Calculated properties

crystal  space group  case  functional  remark  result  measured
KCr3Si2O9  Cmcm  -  PBE+U  -  a-axis length 5.813 Å; unit-cell parameter b 10.00 Å; c-axis lattice parameter 13.23 Å  -
K2Ag4Fe2O5  P2_1/c  -  PBE+U  -  a-axis length 6.726 Å; unit-cell parameter b 6.962 Å; c-axis lattice parameter 11.88 Å; conventional-cell β 121.4 degrees  -
ordered Ta0.5Nb0.5P  Imm2  +0.5% uniaxial deformation along [100]  PBE  -  a-axis length 3.349 Å; unit-cell parameter b 3.340 Å; c-axis lattice parameter 11.42 Å; ρ 8.727 g/cm^3; average nearest-neighbour interatomic distance 2.539 Å; distance from niobium to the closest atom in its first coordination shell 2.539 Å  -
sperrylite (platinum diarsenide)  -  -  PBE  -  a-axis length 6.059 Å; ρ 10.30 g/cm^3; average nearest-neighbour interatomic distance 2.477 Å  a = 5.968 Å (pyrite, 298 K, X-ray diffraction), density 10.5 g/cm³ (sperrylite)
Ni2AlFe  P4/mmm  -  PBE  -  a-axis length 2.676 Å; c-axis lattice parameter 6.577 Å; ρ 7.061 g/cm^3; average nearest-neighbour interatomic distance 2.496 Å; distance from iron to the closest atom in its first coordination shell 2.528 Å; first-shell Fe bond distance (max.) 2.676 Å  -
Fe6Co2PtNi3  Pm  +1.2% (001) biaxial strain  PBE  -  a-axis length 5.834 Å; unit-cell parameter b 3.616 Å; c-axis lattice parameter 7.092 Å; ρ 9.605 g/cm^3; average nearest-neighbour interatomic distance 2.497 Å; distance from iron to the closest atom in its first coordination shell 2.459 Å  -
rock-salt cerium monoxide  -  -1.5% (111) biaxial strain  PBEsol  -  a-axis length 4.891 Å; ρ 8.868 g/cm^3; average nearest-neighbour interatomic distance 2.446 Å; distance from oxygen to the closest atom in its first coordination shell 2.446 Å; first-shell O bond distance (max.) 2.446 Å; lattice strain perpendicular to the (111) planes 1.580 %  unstrained CeO (Fm-3m): a = 5.089 Å (powder), density 7.9 g/cm³
SmMnB3Si  Pbam  -  PBE  -  a-axis length 6.320 Å; unit-cell parameter b 12.26 Å; c-axis lattice parameter 3.613 Å  -
Be12Ta  I4/mmm  -  PBEsol  doubtful: the k-mesh, or the interpolation on it, may be too coarse  a-axis length 7.308 Å; c-axis lattice parameter 4.199 Å  a = 7.334, c = 4.267 Å (ThMn12 type)
HfNbS4  -  nanosheet  PBEsol  -  a-axis length 3.436 Å; unit-cell parameter b 5.988 Å; average nearest-neighbour interatomic distance 2.478 Å; thickness d from the bottommost to the topmost atom 3.014 Å; distance from niobium to the closest atom in its first coordination shell 2.467 Å; first-shell Nb bond distance (max.) 2.476 Å  -
CoNi  P4/mmm  -  PBEsol  -  a-axis length 2.443 Å; c-axis lattice parameter 10.41 Å; ρ 9.427 g/cm^3; average nearest-neighbour interatomic distance 2.442 Å; distance from nickel to the closest atom in its first coordination shell 2.443 Å; first-shell Ni bond distance (max.) 2.459 Å  -
InGaAsSb  P3m1  -1.2% (0001) biaxial strain  PBE  -  a-axis length 4.319 Å; c-axis lattice parameter 7.305 Å; ρ 5.365 g/cm^3; average nearest-neighbour interatomic distance 2.642 Å; distance from arsenic to the closest atom in its first coordination shell 2.598 Å; first-shell As bond distance (max.) 2.675 Å  -
VZrS2Se2  P-3m1  +1.5% (0001) biaxial strain  PBE+D3(BJ)  -  a-axis length 3.543 Å; c-axis lattice parameter 11.29 Å; ρ 4.928 g/cm^3; average nearest-neighbour interatomic distance 2.539 Å; distance from vanadium to the closest atom in its first coordination shell 2.422 Å; first-shell V bond distance (max.) 2.422 Å  -
SbGaNP  Pm  +1.5% uniaxial deformation along [001]  PBEsol  -  a-axis length 5.938 Å; unit-cell parameter b 3.542 Å; c-axis lattice parameter 7.106 Å; ρ 5.266 g/cm^3; average nearest-neighbour interatomic distance 2.123 Å; distance from nitrogen to the closest atom in its first coordination shell 1.862 Å  -
BiSbSe3  Pnma  -2% uniaxial strain along [010]  PBE+D3(BJ)  -  a-axis length 11.64 Å; unit-cell parameter b 3.972 Å; c-axis lattice parameter 11.54 Å; ρ 7.073 g/cm^3; average nearest-neighbour interatomic distance 2.737 Å; distance from antimony to the closest atom in its first coordination shell 2.649 Å  -
GeSi5N8  Pm  -2.25% biaxial strain in the (100) plane  LDA  -  a-axis length 7.698 Å; unit-cell parameter b 2.858 Å; c-axis lattice parameter 7.491 Å; ρ 3.738 g/cm^3; average nearest-neighbour interatomic distance 1.718 Å; distance from germanium to the closest atom in its first coordination shell 1.768 Å  -
Ag3CuNi2Sn2  P-4m2  -  PBEsol  -  a-axis length 4.176 Å; c-axis lattice parameter 7.059 Å; ρ 10.01 g/cm^3; average nearest-neighbour interatomic distance 2.706 Å; distance from tin to the closest atom in its first coordination shell 2.678 Å; first-shell Sn bond distance (max.) 3.363 Å  -
Ba2Ti2N3F3  Cm  +1.6% (010) biaxial strain  PBE  -  a-axis length 5.895 Å; unit-cell parameter b 5.778 Å; c-axis lattice parameter 9.108 Å; ρ 5.024 g/cm^3; average nearest-neighbour interatomic distance 2.114 Å; distance from fluorine to the closest atom in its first coordination shell 2.079 Å  -
MgTm4Fe  F-43m  -  PBE  -  a-axis length 13.37 Å  -
NiCu4  R-3m  -  PBEsol  -  a-axis length 2.496 Å; c-axis lattice parameter 30.72 Å; ρ 9.408 g/cm^3; average nearest-neighbour interatomic distance 2.486 Å; distance from nickel to the closest atom in its first coordination shell 2.479 Å; first-shell Ni bond distance (max.) 2.496 Å  -
Zn6SeTe5  P3m1  -  PBEsol  -  a-axis length 4.233 Å; c-axis lattice parameter 20.88 Å; ρ 5.683 g/cm^3; average nearest-neighbour interatomic distance 2.578 Å  -
YSc6InN8  C2/m  -  PBE  -  a-axis length 10.28 Å; unit-cell parameter b 4.605 Å; c-axis lattice parameter 9.147 Å; ρ 5.016 g/cm^3; average nearest-neighbour interatomic distance 2.250 Å; conventional-cell β 116.4 degrees  -
TiSiC2  R3m  +0.8% uniaxial deformation along [11-20]  PBEsol  -  a-axis length 3.170 Å; c-axis lattice parameter 15.96 Å; ρ 3.568 g/cm^3; average nearest-neighbour interatomic distance 1.927 Å; distance from carbon to the closest atom in its first coordination shell 1.900 Å; first-shell C bond distance (max.) 2.067 Å  -
Zr3NbC4  R-3m  -0.5% (0001) biaxial strain  PBE  -  a-axis length 3.270 Å; c-axis lattice parameter 32.34 Å; ρ 6.898 g/cm^3; average nearest-neighbour interatomic distance 2.306 Å; distance from niobium to the closest atom in its first coordination shell 2.269 Å; first-shell Nb bond distance (max.) 2.269 Å  -
SiGe5N8  Pm  -  PBE  -  a-axis length 8.039 Å; unit-cell parameter b 3.081 Å; c-axis lattice parameter 8.054 Å; ρ 4.833 g/cm^3; average nearest-neighbour interatomic distance 1.821 Å; conventional-cell β 119.9 degrees  -
MgZn3Se2Te2  P3m1  +1.6% (0001) biaxial strain  PBEsol  -  a-axis length 4.246 Å; c-axis lattice parameter 27.37 Å; ρ 4.923 g/cm^3; average nearest-neighbour interatomic distance 2.538 Å; distance from tellurium to the closest atom in its first coordination shell 2.614 Å; first-shell Te bond distance (max.) 2.792 Å  -
scandium aluminate (ScAlO3)  R32  -2.4% uniaxial deformation along [0001]  PBE  -  a-axis length 5.138 Å; c-axis lattice parameter 13.39 Å; ρ 3.903 g/cm^3; average nearest-neighbour interatomic distance 1.968 Å; distance from scandium to the closest atom in its first coordination shell 2.023 Å; first-shell Sc bond distance (max.) 2.212 Å  unstrained ScAlO3 (perovskite, Pnma): density 4.28 g/cm³
Hf3V2Ru2In4  Pbam  -  PBE  -  a-axis length 7.484 Å; unit-cell parameter b 17.22 Å; c-axis lattice parameter 3.213 Å  -
WMoS2Se2  Cm  -  PBE+D3(BJ)  -  a-axis length 12.46 Å; unit-cell parameter b 3.218 Å; c-axis lattice parameter 5.575 Å; ρ 7.539 g/cm^3; average nearest-neighbour interatomic distance 2.444 Å; conventional-cell β 98.58 degrees  -
CoPt2NiAl4  Amm2  +3% (001) biaxial strain  PBEsol  -  a-axis length 4.395 Å; unit-cell parameter b 5.782 Å; c-axis lattice parameter 8.441 Å; ρ 9.533 g/cm^3; average nearest-neighbour interatomic distance 2.503 Å; distance from aluminum to the closest atom in its first coordination shell 2.477 Å  -
MgCdZn2O4  Pmm2  -3% (100) biaxial strain  LDA  -  a-axis length 3.373 Å; unit-cell parameter b 6.398 Å; c-axis lattice parameter 4.461 Å; ρ 5.718 g/cm^3; average nearest-neighbour interatomic distance 1.957 Å; distance from oxygen to the closest atom in its first coordination shell 1.927 Å  -
ordered In0.25Al0.75N  Cm  -3% uniaxial deformation along [010]  r2SCAN  -  a-axis length 11.85 Å; unit-cell parameter b 3.106 Å; c-axis lattice parameter 5.625 Å; ρ 4.574 g/cm^3; average nearest-neighbour interatomic distance 1.906 Å; distance from nitrogen to the closest atom in its first coordination shell 1.850 Å  -